compound	symmetry	system	experimental value	method	remark	result
Ca₃RhSn	Fmmm, no. 69	-	-	r2SCAN meta-GGA	-	mean Bader basin volume (Ca) 15.7 Å³; mean Bader basin volume (Rh) 37.9 Å³; mean Bader basin volume (Sn) 47.3 Å³
Sr₄InSnN₂	Amm2, no. 38	-	-	r2SCAN+rVV10	-	resistivity times mean free path along worst axis 858 ×10⁻¹⁶ Ω m²
Zr6BI12	R-3	-	-	r2SCAN+rVV10	-	mean Bader basin volume (Zr) 15.6 Å³; mean Bader basin volume (B) 17.5 Å³; mean Bader basin volume (I) 42.3 Å³
Ba2SrGa2O6	I4/mmm	-	-	r2SCAN meta-GGA	-	nearest neighbours (Ga–O) 1.88 Å; nearest neighbours (Sr–O) 2.59 Å; nearest neighbours (Ba–O) 2.75 Å
LaPd₂In	P6₃/mmc, no. 194	-	-	r2SCAN meta-GGA	-	unscreened plasma energy of free electrons 4.76 eV; least unscreened plasma energy over polarisations 3.49 eV; lowest plasmon 11.32 eV; plasmonic quality −ε1/ε2 at 633 nm 0.74; sunlight absorbed by an opaque piece 40 %; daylight through a 10 nm film 51 %
RaSrTa₂O₇	Immm, no. 71	-	-	r2SCAN meta-GGA	-	distance to the next valence band 0.01 eV
SmP5O14	P21/c	-	-	r2SCAN meta-GGA	-	electron mass (at 11° from c) 0.54 m_e; electron mass (at 11° from the normal to the bc plane) 0.57 m_e; electron mass (along b) 0.58 m_e
BaYAuTe₃	C2/m, no. 12	-	-	r2SCAN+rVV10	-	mean Bader charge (Ba) 1.38 e; mean Bader charge (Y) 1.86 e; mean Bader charge (Au) -0.31 e; mean Bader charge (Te) -0.98 e
CrAl₂	Cmcm, no. 63	-	-	r2SCAN meta-GGA	-	absorption of a small sphere in water (400 to 700 nm) 12 μm²/μm³; absorption of a small sphere in water (700 to 1350 nm) 4.5 μm²/μm³
SrIrAgGe	P4/nmm, no. 129	-	-	r2SCAN meta-GGA	metallic, and in good metals electrons carry most of the heat	bulk over shear modulus 2.69; longitudinal sound speed 3.32 km/s; transverse sound speed 1.65 km/s; mean sound speed 1.86 km/s; Debye temperature 194 K; minimum lattice thermal conductivity 0.46 W/(m K)
La2Zn12Al5	R-3m	-	-	r2SCAN meta-GGA	-	volume 16.8 Å³/atom
UOs₂	P6₃/mmc, no. 194	-	-	r2SCAN meta-GGA	-	states at Fermi level with spin-orbit coupling 1.28 per eV per atom
SrCaCr₂O₈	I4̄m2, no. 119	-	-	HSE06 hybrid DFT	-	calculated least direct gap 3.79 eV; calculated band gap with spin-orbit coupling 3.79 eV
HfVCAs	P-3m1	-	-	r2SCAN meta-GGA	-	permittivity at 633 nm (ε1) -0.31; permittivity at 633 nm (ε2) 19
Y₃Pd₅Ag	P6₃/mcm, no. 193	-	-	r2SCAN meta-GGA	-	colour CIELAB (L*) 69; colour CIELAB (a*) 7; colour CIELAB (b*) 0.00; colour CIELAB (C*) 7
Sr₂NiSb₂	C2/m, no. 12	121Sb Mössbauer resonance	-	r2SCAN+rVV10	-	mean isomer shift against InSb 1.09 mm/s
SrCaOTe	P4/nmm, no. 129	-	-	r2SCAN shifted to the HSE06 gap	-	refractive index at long wavelengths 2.22; electronic permittivity 4.92; refractive index at 589 nm 2.35; birefringence at long wavelengths 0.087; birefringence at 589 nm 0.127; onset of direct absorption at 1 per μm 3.00 eV
HgAu₂Se₂	C2/m, no. 12	-	-	r2SCAN meta-GGA	-	r2SCAN gap without the coupling 1.53 eV
CsNpF₅	C2/c, no. 15	-	-	r2SCAN meta-GGA	-	volume 27.3 Å³/atom
Hf₃V₈W	P3m1, no. 156	-	-	r2SCAN meta-GGA	-	states at Fermi level with spin-orbit coupling 1.39 per eV per atom; cohesive energy with spin-orbit coupling 5.22 eV/atom
C12H9ClN4Pt	C2/c	-	-	r2SCAN+rVV10	-	energy above hull 281 meV/atom; cohesive energy 5.16 eV/atom; density 2.56 g/cm³; formation energy with spin-orbit coupling 0.028 eV/atom
TiTaAl₂	P4/mmm, no. 123	-	-	r2SCAN meta-GGA	-	shear modulus 80.8 GPa; Young's modulus 204 GPa; Poisson ratio 0.27; density 7.25 g/cm³; hydrostatic bulk modulus 145 GPa; universal anisotropy index 2.1
YCuOTe	P4/nmm	-	-	r2SCAN meta-GGA	-	electron effective mass 1.10 m_e
Rb₂NpI₅Cl	I4mm, no. 107	-	-	r2SCAN+U	-	formation energy -1.55 eV/atom
KSrVF₆	P3̄1c, no. 163	-	-	r2SCAN+U	-	calculated least direct gap 1.93 eV
WNiPt₂	I4/mmm, no. 139	-	-	r2SCAN meta-GGA	-	states at Fermi level with spin-orbit coupling 0.56 per eV per atom; cohesive energy with spin-orbit coupling 5.85 eV/atom
Pr₄O₄S₃	Amm2, no. 38	-	-	r2SCAN meta-GGA	-	electron mass (along a) 0.19 m_e; electron mass (along b) 1.4 m_e; electron mass (along c) 2.8 m_e
rubidium tetrachlorozincate	Pnma, no. 62	-	-	r2SCAN+rVV10	-	electron effective mass 0.44 m_e
CuAuSe₄	P2/c, no. 13	-	CuAuSe4 (P21/m): optical gap = 0.52 eV (roughly, at room temperature, by diffuse reflectance)	r2SCAN meta-GGA	-	calculated band gap 0.00 eV
Tl₃Re₂OBr₁₀	I4/mmm, no. 139	-	-	r2SCAN+rVV10	-	electron density of states mass 3.0 m_e; effective density of conduction states at 300 K 1.3e+20 per cm³; distance to the next conduction band of its spin 0.66 eV; hole mass 2.6 m_e; hole density of states mass 3.4 m_e; effective density of valence states at 300 K 1.6e+20 per cm³
Sr₃Ni₇N₄	Immm, no. 71	-	-	r2SCAN meta-GGA	-	nearest neighbours (Ni–N) 1.74 Å; nearest neighbours (Sr–N) 2.59 Å
AcMnAsO6	P312	-	-	r2SCAN+U	-	hole mass (in the ab plane) 9.1 m_e; hole mass (along c) 9.0 m_e